HSE predicts that TlSbTe2 (space group R-3m) has a theoretical bandgap of 0.3 eV. r²SCAN predicts that RbAuSe (space group Pmma) has a theoretical density of 5.75 g/cc, a formation energy with respect to competing phases of 18 meV atom⁻¹ and an atomisation energy per atom of 3.07 eV atom⁻¹. r²SCAN predicts that KPdF3 (space group Pm-3m) has a highest magnetic moment on any atom of 1.21 Bohr magnetons, a magnetization of 0.00 T and a FM stabilisation energy against the most favourable competing order of -370 meV per magnetic atom. r²SCAN gives RuTh2Si3 (space group Fmmm) a formation energy per atom of -0.9 eV atom⁻¹. r2SCANh gives HgBaO2 (space group P6_322) a mean atomic volume of 21 Å3/atom. When it is measured, the volume is 20.59 Å³/atom (diffraction). r2SCAN+rVV10 predicts that lead chloride iodide (PbICl) (space group P4/nmm) has a mean atomic volume of 30 Å3/atom. r2SCAN+rVV10 gives CoYGeH2 (space group P-6m2) a formation energy per atom of -0.5 eV atom⁻¹. GGA-PBE predicts that Cr5Pt4Ge (space group P4/m) has a formation energy per atom of -0.3 eV atom⁻¹. r²SCAN predicts that KLa2Te2 (space group P4/nmm) has a mean atomic volume of 43 Å3/atom. r²SCAN predicts that Rb2Te3 (space group Cmc21) has a theoretical density of 4.36 g/cc, a formation energy with respect to competing phases of -26 meV atom⁻¹ and an atomisation energy per atom of 2.54 eV atom⁻¹. GGA-PBE gives WNa4O5 (space group C2/m) a theoretical density of 4.75 g/cc and an atomisation energy per atom of 4.81 eV atom⁻¹. GW (G0W0 from r2SCAN) predicts that LuTlSe2 (space group R-3m) (start: r²SCAN) has a theoretical bandgap of 1.9 eV. r2SCAN+U gives Li2AlMoO4 (space group P4122) a highest magnetic moment on any atom of 1.66 Bohr magnetons, a magnetization of 0.00 T and a FM stabilisation energy against the most favourable competing order of -232 meV per magnetic atom. r2SCAN+rVV10 gives Sb2S3 (space group P21) a magnetic moment of 0.0 Bohr magnetons per atom. r²SCAN predicts that Ca4GaGe (space group P4/mmm) has a theoretical density of 2.63 g/cc, a formation energy with respect to competing phases of 76 meV atom⁻¹, an atomisation energy per atom of 3.00 eV atom⁻¹ and a density of states at the Fermi level of 0.58 per eV per atom. GGA-PBE predicts that KGdZnS3 (space group Cmcm) has a mean atomic volume of 26 Å3/atom. r2SCAN+rVV10 predicts that Sn2AcBr7 (space group Pm) has a formation energy per atom of -1.4 eV atom⁻¹. r²SCAN predicts that CuRb2O2 (space group I4/mmm) has a mean atomic volume of 23 Å3/atom. r²SCAN predicts that Al2Ni3Co (space group P-3m1) has a formation energy per atom of -0.4 eV atom⁻¹. HSEsol predicts that Hg2GeSe4 (space group I-42m) has a magnetic moment of 0.0 Bohr magnetons per atom. HSE predicts that AgCs3Te2 (space group R-3m) has a theoretical bandgap of 2.5 eV. r2SCAN+U+rVV10 gives TiMnNaBr6 (space group P312) a theoretical smallest direct band-gap energy E_g,dir of 1.62 eV. r2SCAN+rVV10 gives PbCuF4 (space group P4/mbm) a mean atomic volume of 14 Å3/atom. r2SCAN+rVV10 predicts that TlAlF4 (space group I4/mcm) has a mean atomic volume of 13 Å3/atom. Experimentally, it has a volume of 14.11 Å³/atom (diffraction). r2SCAN+rVV10 gives tungsten trioxide (WO3) (space group P4mm) a theoretical density of 6.96 g/cc, a formation energy with respect to competing phases of 29 meV atom⁻¹ and an atomisation energy per atom of 6.54 eV atom⁻¹. In the lab, WO3 (P21/c) shows a cohesive energy of 2439.8 kJ/mol (atomisation enthalpy at 298 K). In the lab, WO3 (α) shows a density of 7.29 g/cm³ (theoretical (fully dense) density). r²SCAN predicts that WAcLuO6 (space group P6_322) has a formation energy with respect to competing phases of 64 meV atom⁻¹. r²SCAN gives MnTeO3 (space group Pnma) a highest magnetic moment on any atom of 4.19 Bohr magnetons, a magnetization of 0.00 T and a FM stabilisation energy against the most favourable competing order of -33 meV per magnetic atom. r2SCAN+rVV10 predicts that BiNa2Cs (space group Fm-3m) has a mean atomic volume of 33 Å3/atom. r²SCAN predicts that Co2FeMn (space group P4/mmm) has a highest magnetic moment on any atom of 3.25 Bohr magnetons, a magnetization of 2.33 T, a magnitude of the spin polarisation of the Fermi-level density of states of 20 % and a FM stabilisation energy against the most favourable competing order of 254 meV per magnetic atom. GGA-PBE predicts that Pb3Gd (space group Pm-3m) has a magnetic moment of 0.0 Bohr magnetons per atom. r2SCAN+rVV10 predicts that CrNa2Cl4 (space group C2/m) has a formation energy per atom of -1.8 eV atom⁻¹. HSE gives MgPb2F6 (space group P2_1/c) a formation energy per atom of -2.8 eV atom⁻¹.